First-principles data

Q: What does r2SCAN give for Ta3TiSi8 [C222] (+2.4% uniaxial strain along [010])?
A: The d_max from Si to its first coordination shell is 3.251 Å and the mean transverse strain ε_trans is -0.755 %.

Q: What does MACE-MPA-0 (machine-learned potential) give for trigonal Co1 Mn1 Ni1 [#156]?
A: The volume is 11 Å3/atom.

Q: What does MS2 give for orthorhombic Ge1 Ir1 Ni1 Si1 [#26] (uniaxial [001] strain of +1.2%)?
A: The theoretical bandgap energy is 0.0 eV.

Q: What does PBE+D3(BJ) give for rhombohedral Ag1 F1 Lu1 P1 [#160]?
A: The lattice parameter a is 4.104 Å, the cell length c is 13.47 Å, the density ρ is 8.436 g/cm^3, the average nearest-neighbor distance is 2.432 Å, the shortest F–neighbor distance in the first coordination shell is 2.419 Å and the d_max from F to its first coordination shell is 2.419 Å.

Task: estimate the PBEsol result for monoclinic As1 Nb5 P5 Ta1 [#8] (+2.25% biaxial strain parallel to (010), zero out-of-plane strain).
Answer: strain energy E_s 20.70 meV per atom and mean in-plane stress σ_∥ (positive = tensile) 9.116 GPa

Q: What does PW91 give for a sheet of H2MnO2 (-1% biaxial strain in its plane) (remark: without LO-TO splitting)?
A: The ω_max(Γ) is 3654 cm-1.

Task: estimate the BLYP result for monoclinic Cu1 Mn1 O1 S1 [#6].
Answer: net magnetic moment μ 0.0 μB per atom

Task: estimate the AM05 result for potarite (PdHg) [P4/mmm] (+1.5% biaxial strain in the (001) plane).
Answer: near-Fermi-level density of states (DOS, window half-width ≈ 0.2 eV) 0.284 states/eV per atom, mean Fermi speed 9.388 10⁵ m/s, strain energy E_s 3.064 meV per atom and mean in-plane stress σ_∥ (positive = tensile) 1.845 GPa

Task: estimate the PBE+U result for triclinic Cl4 Gd1 Na1 [#2].
Answer: largest local spin magnetic moment μ_spin 6.850 μB

Q: What does MACE-MPA-0 (machine-learned potential) give for monoclinic Hf1 O8 Si1 Ti2 [#12]?
A: The softest optical mode frequency at q = 0 (negative if unstable) is -162.9 cm-1.

Q: What does PBEsol give for trigonal ordered Mg0.2Zn0.8O [#156]?
A: The volume is 12 Å3/atom.

Task: estimate the EAM (force field) result for orthorhombic Fe1 Pd2 Pt3 [#47].
Answer: K_0 257 GPa

Measurements on unstrained AgCl (Fm-3m) find an electronic permittivity of 3.92 (298 K) and a refractive index of 2.071 (at 589.3 nm).
Task: estimate the LDA result for rock-salt AgCl [Fm-3m] (+2% biaxial strain in the (001) plane, other dimensions held).
Answer: softest optical mode frequency at q = 0 (negative if unstable) 102.5 cm-1, mean high-frequency relative permittivity 5.629 and polarization-averaged long-wavelength refractive index 2.373

Task: estimate the rev-vdW-DF2 result for trigonal S3 Se4 Sn4 Te1 [#156].
Answer: ΔH_f -0.2 eV atom⁻¹

Task: estimate the PET-MAD-S 1.6 (machine-learned potential) result for tetragonal Ba2 O6 Ti1 Zr1 [#123] (at 5 GPa).
Answer: volume 13 Å3/atom

Q: What does MACE-MPA-0 (machine-learned potential) give for tetragonal ordered GeSe0.25Te0.75 [#123]?
A: The ΔH_f is -0.1 eV atom⁻¹.

Experiment gives AlSb (F-43m) a volume of 28.86 Å³/atom (diffraction).
Q: What does PBEsol give for wurtzite aluminum antimonide?
A: The volume is 29 Å3/atom.

In experiments on TaPd3 (I4/mmm), the volume is 15.01 Å³/atom (diffraction).
Q: What does EAM (force field) give for D022 TaPd3 [#139]?
A: The volume is 16 Å3/atom.

Task: estimate the r2SCAN result for orthorhombic Ba2 Fe4 O11 Y2 [#65].
Answer: largest local spin magnetic moment μ_spin 4.000 μB

Task: estimate the MACE-MPA-0 (machine-learned potential) result for PdCo3 [Cmmm] (remark: without LO-TO splitting).
Answer: ω_max(Γ) 242 cm-1

Task: estimate the PBE result for hexagonal As7 Ni12 Tm2 [#174].
Answer: ΔH_f -0.5 eV atom⁻¹

As measured, MgTiO3 (R-3) has a volume of 10.25 Å³/atom (diffraction).
Q: What does PET-OMAD-S (machine-learned potential) give for geikielite (MgTiO3) [R-3]?
A: The volume is 10 Å3/atom.

Q: What does PBEsol give for cubic Mn1 Ni2 P1 [#225]?
A: The volume is 11 Å3/atom.

Task: estimate the MACE-MPA-0 (machine-learned potential) result for Heusler ZrCu2Al [Fm-3m].
Answer: ΔH_f -0.4 eV atom⁻¹

Task: estimate the PBE+D3(BJ) result for tetragonal F2 P1 Rb5 [#123] (at the lattice parameters of Rb5PH2).
Answer: average nearest-neighbor distance 2.871 Å and mean distance between the fluorine site and the 5 closest atoms 2.790 Å

Task: estimate the LDA result for LaYAl2O6 [I-42m].
Answer: theoretical bandgap energy 3.6 eV

Task: estimate the PBE result for tetragonal Hf1 O4 V1 [#119] ((001) biaxial strain, ε = -1%).
Answer: (001) out-of-plane strain 1.409 %

Q: What does LDA give for Ti3C2Ge [P63/mmc] (+2.4% biaxial strain in the (0001) plane)?
A: The near-Fermi-level density of states (DOS, window half-width ≈ 0.4 eV) is 0.304 states/eV per atom, the strain energy E_s is 17.89 meV per atom and the mean in-plane stress σ_∥ (positive = tensile) is 9.864 GPa.

Q: What does HSE06@PBE give for tetragonal ordered W0.5Mo0.5O3 [#99]?
A: The theoretical minimum vertical band gap is 1.788 eV.

Q: What does SevenNet-l3i5 (machine-learned potential) give for orthorhombic Al1 As3 Ga2 [#44] ((001) biaxial strain, ε = -2%)?
A: The strain energy E_s is 5.060 meV per atom and the mean in-plane stress σ_∥ (positive = tensile) is -1.709 GPa.

When TiO2 (Pbcn) is measured, the band gap is 3.18 eV (powder, nanostructure, valence-loss EELS and UV-VIS diffuse reflectance).
Q: What does PBEsol0 give for titanium dioxide-II (+1% [001] uniaxial strain, lateral dimensions fixed)?
A: The theoretical bandgap energy is 4.9 eV.

Q: What does Stillinger-Weber (force field) give for tetragonal Cd1 Hg4 Se1 Te4 [#82]?
A: The volume is 33 Å3/atom.